Simulation summary

Q: What does HSE06 give for PtSeS (space group Pca21)?
A: The theoretical energy gap is 1.88 eV.

Task: estimate the r²SCAN+rVV10 result for U2O2Te (space group I4/mmm).
Answer: average volume per atom 20.1 Å³ per atom

Q: What does GW (G0W0 from r²SCAN) give for LuOCl (space group R-3m, rhombohedral) (start: r²SCAN)?
A: The theoretical energy gap is 7.03 eV.

Q: What does r²SCAN give for Aurivillius-phase La2Bi2Ti3O12?
A: The theoretical smallest direct gap is 2.74 eV.

Q: What does PBE give for GaSBr (space group Pca21, orthorhombic)?
A: The formation energy is -0.77 eV/atom.

Q: What does HSE06 give for LuAcCl6 (space group P42/m, tetragonal)?
A: The theoretical energy gap is 5.82 eV.

Task: estimate the r²SCAN result for BaSrTi2O6 (space group R3m, rhombohedral).
Answer: ρ_calc 5.54 g/cm^3, decomposition energy ΔEd (compound minus competing phases) 8 meV atom⁻¹ and cohesion energy 6.45 eV/atom

Task: estimate the PBE result for Ba3Ca3InBi2 (space group P-62m, hexagonal).
Answer: formation energy -0.70 eV/atom

Task: estimate the r²SCAN result for KCr3O8 (space group C2/m).
Answer: theoretical smallest direct gap 1.60 eV

Task: estimate the r²SCAN result for Nb2MoAu (space group Ama2, orthorhombic).
Answer: average volume per atom 17.1 Å³ per atom

Task: estimate the r²SCAN linear response, mean field result for Ni2PdSe3 (space group P63/mcm).
Answer: mean-field Néel temperature T_N from linear-response theory 472 K

Task: estimate the r²SCAN+rVV10 result for NaOH (space group Cm, monoclinic).
Answer: magnetization M 0.00 μB per atom

Task: estimate the r²SCAN result for LuYO3 (space group Cm, monoclinic).
Answer: decomposition energy ΔEd (compound minus competing phases) 35 meV atom⁻¹ and cohesion energy 7.22 eV/atom

Q: What does HSEsol give for CsHgAs (space group P63/mmc, hexagonal)?
A: The theoretical energy gap is 0.00 eV.

Task: estimate the HSE06 result for Ba2ZnTeO6 (space group Fm-3m, cubic).
Answer: theoretical energy gap 2.62 eV
In experiments on Ba2ZnTeO6 (12-layer polytype, R-3m), the band gap is 3.52 eV (powder, UV-visible absorption).

Task: estimate the r²SCAN result for CsAg2F6 (space group Aea2, orthorhombic).
Answer: largest atom-resolved magnetic moment 0.37 Bohr magnetons, magnetization 0.00 T and energetic preference for ferromagnetism over the lowest-lying alternative ordering -31 meV per magnetic atom